weberite-type Ba2U2O7 / r²SCAN+U / modulus of rigidity: 53.5 GPa / elastic modulus (E): 138 GPa / Poisson ratio (ν): 0.29 / calculated density: 7.50 g/cm^3 / modulus of hydrostatic compression: 111 GPa / universal elastic anisotropy (A_U): 0.24
Ba4Ti3O10 (space group Fmm2) / r2SCAN / modulus of rigidity: 56.0 GPa / elastic modulus (E): 143 GPa / Poisson ratio (ν): 0.27 / calculated density: 5.95 g/cm^3 / modulus of hydrostatic compression: 102 GPa / universal elastic anisotropy (A_U): 1.2
BiNiTe (space group Pmn21) / r2SCAN / modulus of rigidity: 37.3 GPa / elastic modulus (E): 97.0 GPa / Poisson ratio (ν): 0.30 / calculated density: 9.38 g/cm^3 / modulus of hydrostatic compression: 80.2 GPa / universal elastic anisotropy (A_U): 0.20
MgHfRh2 (space group P4/mmm) / r2SCAN / modulus of rigidity: 72.4 GPa / elastic modulus (E): 188 GPa / Poisson ratio (ν): 0.30 / calculated density: 10.6 g/cm^3 / modulus of hydrostatic compression: 152 GPa / universal elastic anisotropy (A_U): 0.18
MnCoGa2 (space group P4/mmm) / r2SCAN / modulus of rigidity: 77.3 GPa / elastic modulus (E): 193 GPa / Poisson ratio (ν): 0.25 / calculated density: 8.05 g/cm^3 / modulus of hydrostatic compression: 128 GPa / universal elastic anisotropy (A_U): 0.30
La2Ir3PtSi4 (space group P-4m2) / r2SCAN / modulus of rigidity: 65.6 GPa / elastic modulus (E): 175 GPa / Poisson ratio (ν): 0.33 / calculated density: 10.9 g/cm^3 / modulus of hydrostatic compression: 172 GPa / universal elastic anisotropy (A_U): 0.36
W3TeO12 (space group P1) / r2SCAN / modulus of rigidity: 77.1 GPa / elastic modulus (E): 165 GPa / Poisson ratio (ν): 0.07 / calculated density: 7.16 g/cm^3 / modulus of hydrostatic compression: 55.2 GPa / universal elastic anisotropy (A_U): 1.1
MoNiPt6 (space group C2/m) / r2SCAN / modulus of rigidity: 96.4 GPa / elastic modulus (E): 257 GPa / Poisson ratio (ν): 0.33 / calculated density: 18.6 g/cm^3 / modulus of hydrostatic compression: 260 GPa / universal elastic anisotropy (A_U): 0.51
Rh2CuSi (space group Fm-3m) / r2SCAN / modulus of rigidity: 87.2 GPa / elastic modulus (E): 234 GPa / Poisson ratio (ν): 0.34 / calculated density: 9.92 g/cm^3 / modulus of hydrostatic compression: 248 GPa / universal elastic anisotropy (A_U): 0.08
CdI3 (space group C2) / r²SCAN+rVV10 / modulus of rigidity: 5.0 GPa / elastic modulus (E): 12.9 GPa / Poisson ratio (ν): 0.29 / calculated density: 4.99 g/cm^3 / modulus of hydrostatic compression: 9.5 GPa / universal elastic anisotropy (A_U): 4.4
La2Ru3RhGe4 (space group P-4m2) / r2SCAN / modulus of rigidity: 69.8 GPa / elastic modulus (E): 176 GPa / Poisson ratio (ν): 0.26 / calculated density: 8.61 g/cm^3 / modulus of hydrostatic compression: 121 GPa / universal elastic anisotropy (A_U): 0.21
yttrium hexaboride (space group Pm-3m) / r2SCAN / modulus of rigidity: 86.3 GPa / elastic modulus (E): 223 GPa / Poisson ratio (ν): 0.29 / calculated density: 3.73 g/cm^3 / modulus of hydrostatic compression: 180 GPa / universal elastic anisotropy (A_U): 4.7; vs measured: Young's modulus 383 GPa, density 3.72 g/cm³ (288 K), bulk modulus 165.9 GPa (cubic CaB6-type, 300 K, synchrotron X-ray diffraction in diamond anvil cell)